DFT-PBEsol gives Ga4Se2Te3S [P1] a Hill shear modulus of 18.52 GPa, an E_VRH of 45.70 GPa, a maximum phonon frequency at Γ (simulation cell) of 301.5 cm^-1, an excess enthalpy over a mechanical mixture of Imm2 Ga2SeTe2 and Imm2 Ga2SeS2 of 15.83 meV atom⁻¹, an isotropic Poisson ratio (VRH) of 0.233 and a speed of sound (longitudinal, polycrystalline) of 3.204 km s⁻¹.

PET-OMAD-S (machine-learned potential) predicts that the aluminum germanide Al3Ge [Pm-3m, #221] has a Hill shear modulus of 19.87 GPa, an E_VRH of 54.62 GPa, an elastic stiffness coefficient c11 of 90.84 GPa, an elastic stiffness coefficient c12 of 63.34 GPa, an elastic stiffness coefficient c44 of 25.43 GPa and an isotropic Poisson ratio (VRH) of 0.374.

DFT (LDA) gives AsAtS [P21/m, #11] a Hill shear modulus of 7.60 GPa, an E_VRH of 20.49 GPa, an isotropic Poisson ratio (VRH) of 0.348, a speed of sound (longitudinal, polycrystalline) of 2.320 km s⁻¹ and a shear sound speed (polycrystalline) of 1.119 km s⁻¹.

DFT-PBEsol gives the yttrium indium bismuth oxide Y2InBiO7 [Ama2, #40] a Hill shear modulus of 70.12 GPa, an E_VRH of 182.3 GPa, a maximum phonon frequency at Γ (simulation cell) of 692.2 cm^-1, an isotropic Poisson ratio (VRH) of 0.300, a speed of sound (longitudinal, polycrystalline) of 5.955 km s⁻¹ and a shear sound speed (polycrystalline) of 3.182 km s⁻¹.

SevenNet-0 (machine-learned potential) gives the Nb-Ni compound NbNi2 [Cmcm, #63] a Hill shear modulus of 36.50 GPa, an E_VRH of 103.3 GPa, an isotropic Poisson ratio (VRH) of 0.415, a speed of sound (longitudinal, polycrystalline) of 5.316 km s⁻¹, a shear sound speed (polycrystalline) of 2.024 km s⁻¹ and a ΘD (elastic) of 290.2 K.

PET-OMat-S (machine-learned potential) predicts that the Zr-Au-Ga compound ZrAu2Ga [Fm-3m, #225] has a Hill shear modulus of 11.32 GPa, an E_VRH of 32.96 GPa, an elastic stiffness coefficient c11 of 128.4 GPa, an elastic stiffness coefficient c12 of 123.0 GPa, an elastic stiffness coefficient c44 of 26.20 GPa and an isotropic Poisson ratio (VRH) of 0.456.

AM05 predicts that the strontium molybdenum fluoride SrMoF6 [P312, #149] has a Hill shear modulus of 7.11 GPa, an E_VRH of 19.79 GPa, an elastic stiffness coefficient c11 of 31.16 GPa, an elastic stiffness coefficient c12 of 24.45 GPa, an elastic stiffness coefficient c13 of 32.86 GPa and an elastic stiffness coefficient c33 of 64.64 GPa.

SevenNet-l3i5 (machine-learned potential) gives the strontium aluminum tin oxide SrAl2SnO6 [R3, #146] a Hill shear modulus of 81.14 GPa, an E_VRH of 204.3 GPa, an elastic stiffness coefficient c11 of 305.2 GPa, an elastic stiffness coefficient c12 of 113.7 GPa, an elastic stiffness coefficient c13 of 55.63 GPa and an elastic stiffness coefficient c33 of 236.4 GPa.

DFT-PBEsol gives YTaO4 (yttrium tantalate) [I41/amd, #141] a Hill shear modulus of 42.56 GPa, an E_VRH of 115.7 GPa, an elastic stiffness coefficient c11 of 242.3 GPa, an elastic stiffness coefficient c12 of 73.20 GPa and an elastic stiffness coefficient c13 of 85.22 GPa. When YTaO4 (P2/c) is measured, the Young's modulus is 182 GPa (film, nanoindentation).

DFT-PBEsol predicts that the manganese magnesium selenide MnMg3Se4 [P-42m, #111] has a Hill shear modulus of 14.36 GPa, an E_VRH of 39.27 GPa, an elastic stiffness coefficient c11 of 60.70 GPa, an elastic stiffness coefficient c12 of 43.98 GPa, an elastic stiffness coefficient c13 of 43.88 GPa and an elastic stiffness coefficient c33 of 59.98 GPa.

DFT (LDA) predicts that AlAsGa3Sb3 [Pmm2, #25] has a Hill shear modulus of 34.75 GPa, an E_VRH of 87.39 GPa, an isotropic Poisson ratio (VRH) of 0.257, an empirical Vickers hardness estimate of 5.247 GPa and a speed of sound (longitudinal, polycrystalline) of 4.476 km s⁻¹.

PET-OMAD-S (machine-learned potential) predicts that Al5As3GaSb3 [P3m1, #156] has a Hill shear modulus of 29.10 GPa, an E_VRH of 74.43 GPa, an elastic stiffness coefficient c11 of 95.06 GPa, an elastic stiffness coefficient c12 of 38.86 GPa, an elastic stiffness coefficient c13 of 30.38 GPa and an elastic stiffness coefficient c33 of 116.0 GPa.

PET-OMAD-S (machine-learned potential) gives B3GaP2Sb2 [Cmm2, #35] a Hill shear modulus of 64.05 GPa, an E_VRH of 159.8 GPa, an isotropic Poisson ratio (VRH) of 0.247, an empirical Vickers hardness estimate of 9.671 GPa, a speed of sound (longitudinal, polycrystalline) of 6.101 km s⁻¹ and a shear sound speed (polycrystalline) of 3.535 km s⁻¹.

MACE-MPA-0 (machine-learned potential) predicts that the Rh-Cu-Al compound Rh4CuAl5 [P-6m2, #187] has a Hill shear modulus of 55.49 GPa, an E_VRH of 145.1 GPa, an elastic stiffness coefficient c11 of 173.6 GPa, an elastic stiffness coefficient c12 of 64.24 GPa, an elastic stiffness coefficient c13 of 120.5 GPa and an elastic stiffness coefficient c33 of 235.3 GPa.

DFT-PBEsol gives BaLaO6RuSr [R3, #146] (remark: not the ground state) a Hill shear modulus of 41.69 GPa, an E_VRH of 112.8 GPa, a maximum phonon frequency at Γ (simulation cell) of 718.3 cm^-1, an excess enthalpy over a mechanical mixture of R-3 Ba2LaRuO6 and R-3 Sr2LaRuO6 of 6.623 meV atom⁻¹, an isotropic Poisson ratio (VRH) of 0.353 and a speed of sound (longitudinal, polycrystalline) of 5.420 km s⁻¹.

PET-MAD-S 1.6+D3(BJ) (machine-learned potential) predicts that Hg4SeTe3 [Pmm2, #25] has a Hill shear modulus of 10.84 GPa, an E_VRH of 29.95 GPa, an isotropic Poisson ratio (VRH) of 0.382, a speed of sound (longitudinal, polycrystalline) of 2.686 km s⁻¹, a shear sound speed (polycrystalline) of 1.175 km s⁻¹ and a ΘD (elastic) of 122.6 K.

SevenNet-l3i5 (machine-learned potential) predicts that B2CaHfO6 [R-3c, #167] has a Hill shear modulus of 44.74 GPa, an E_VRH of 118.3 GPa, an elastic stiffness coefficient c11 of 227.2 GPa, an elastic stiffness coefficient c12 of 76.38 GPa, an elastic stiffness coefficient c13 of 67.41 GPa and an elastic stiffness coefficient c33 of 144.4 GPa.

PET-MAD-S 1.6 (machine-learned potential) predicts that the zirconium carbide Zr6C [P-31m, #162] has a Hill shear modulus of 49.80 GPa, an E_VRH of 125.8 GPa, an elastic stiffness coefficient c11 of 162.6 GPa, an elastic stiffness coefficient c12 of 53.94 GPa, an elastic stiffness coefficient c13 of 48.33 GPa and an elastic stiffness coefficient c33 of 169.8 GPa.

rVV10 gives the strontium calcium bismuth oxide SrCaBi4O8 [Cm, #8] a Hill shear modulus of 19.34 GPa, an E_VRH of 48.70 GPa, a maximum phonon frequency at Γ (simulation cell) of 630.0 cm^-1, an excess enthalpy over a mechanical mixture of C2/m SrBi2O4 and C2/m CaBi2O4 of 2.889 meV atom⁻¹ and an isotropic Poisson ratio (VRH) of 0.259.

PET-OMat-S (machine-learned potential) predicts that B4GaP5 [R3m, #160] has a Hill shear modulus of 103.7 GPa, an E_VRH of 244.3 GPa, an elastic stiffness coefficient c11 of 257.3 GPa, an elastic stiffness coefficient c12 of 40.13 GPa, an elastic stiffness coefficient c13 of 58.45 GPa and an elastic stiffness coefficient c33 of 318.2 GPa.

SevenNet-l3i5 (machine-learned potential) predicts that Cd5OSe4 [I-4m2] has a Hill shear modulus of 14.41 GPa, an E_VRH of 39.52 GPa, an elastic stiffness coefficient c11 of 77.47 GPa, an elastic stiffness coefficient c12 of 34.90 GPa, an elastic stiffness coefficient c13 of 44.93 GPa and an elastic stiffness coefficient c33 of 57.50 GPa.

MACE-MPA-0 (machine-learned potential) gives AlGaNa2S3Te [P1, #1] a Hill shear modulus of 11.66 GPa, an E_VRH of 30.96 GPa, a maximum phonon frequency at Γ (simulation cell) of 407.4 cm^-1, an isotropic Poisson ratio (VRH) of 0.328, a speed of sound (longitudinal, polycrystalline) of 3.916 km s⁻¹ and a shear sound speed (polycrystalline) of 1.982 km s⁻¹.

DFT-PBEsol predicts that Al2Cu2S2SeTe [Cm, #8] has a Hill shear modulus of 24.58 GPa, an E_VRH of 65.92 GPa, an isotropic Poisson ratio (VRH) of 0.341, a speed of sound (longitudinal, polycrystalline) of 4.557 km s⁻¹ and a shear sound speed (polycrystalline) of 2.240 km s⁻¹.

PET-OMat-S (machine-learned potential) predicts that NiZnGe [Imma] has a Hill shear modulus of 41.03 GPa, an E_VRH of 108.3 GPa, an isotropic Poisson ratio (VRH) of 0.320, a speed of sound (longitudinal, polycrystalline) of 4.680 km s⁻¹, a shear sound speed (polycrystalline) of 2.407 km s⁻¹ and a ΘD (elastic) of 322.7 K.

PET-MAD-S 1.6 (machine-learned potential) predicts that the Ag-Cu-Al compound AgCuAl2 [Cmme, #67] has a Hill shear modulus of 31.86 GPa, an E_VRH of 86.37 GPa, an isotropic Poisson ratio (VRH) of 0.355, a speed of sound (longitudinal, polycrystalline) of 4.749 km s⁻¹, a shear sound speed (polycrystalline) of 2.249 km s⁻¹ and a ΘD (elastic) of 306.5 K.

PET-MAD-S 1.6 (machine-learned potential) predicts that Al2As3Ga3N2 [I-4m2, #119] has a Hill shear modulus of 56.49 GPa, an E_VRH of 142.3 GPa, an elastic stiffness coefficient c11 of 182.6 GPa, an elastic stiffness coefficient c12 of 44.21 GPa, an elastic stiffness coefficient c13 of 72.24 GPa and an elastic stiffness coefficient c33 of 146.3 GPa.

SevenNet-0 (machine-learned potential) gives AlAsGa2Sb2 [Imm2, #44] a Hill shear modulus of 19.14 GPa, an E_VRH of 50.67 GPa, an isotropic Poisson ratio (VRH) of 0.323, an empirical Vickers hardness estimate of 2.891 GPa, a speed of sound (longitudinal, polycrystalline) of 3.891 km s⁻¹ and a shear sound speed (polycrystalline) of 1.988 km s⁻¹.

PET-OMat-S (machine-learned potential) gives Br6GeSbTl [P312, #149] a Hill shear modulus of 4.82 GPa, an E_VRH of 12.84 GPa, an elastic stiffness coefficient c11 of 23.68 GPa, an elastic stiffness coefficient c12 of 13.34 GPa, an elastic stiffness coefficient c13 of 8.90 GPa and an elastic stiffness coefficient c33 of 13.14 GPa.

DFT-PBEsol gives Pb2S2SeSn [P3m1, #156] a Hill shear modulus of 32.44 GPa, an E_VRH of 82.09 GPa, an elastic stiffness coefficient c11 of 99.51 GPa, an elastic stiffness coefficient c12 of 30.25 GPa, an elastic stiffness coefficient c13 of 45.26 GPa and an elastic stiffness coefficient c33 of 83.53 GPa.

DFT-r2SCAN predicts that W2MoSi6 [C222] has a Hill shear modulus of 165.3 GPa, an E_VRH of 400.9 GPa, an isotropic Poisson ratio (VRH) of 0.212, a speed of sound (longitudinal, polycrystalline) of 7.197 km s⁻¹, a shear sound speed (polycrystalline) of 4.349 km s⁻¹ and a ΘD (elastic) of 603.5 K.

PET-OMat-S (machine-learned potential) gives MoPt8 [I4/mmm] a Hill shear modulus of 78.80 GPa, an E_VRH of 213.7 GPa, an elastic stiffness coefficient c11 of 353.4 GPa, an elastic stiffness coefficient c12 of 170.3 GPa, an elastic stiffness coefficient c13 of 213.4 GPa and an elastic stiffness coefficient c33 of 323.0 GPa.

MACE-MPA-0 (machine-learned potential) gives BeHg4S4Se [R3m] a Hill shear modulus of 11.43 GPa, an E_VRH of 31.97 GPa, an elastic stiffness coefficient c11 of 58.70 GPa, an elastic stiffness coefficient c12 of 45.31 GPa, an elastic stiffness coefficient c13 of 41.29 GPa and an elastic stiffness coefficient c33 of 109.9 GPa.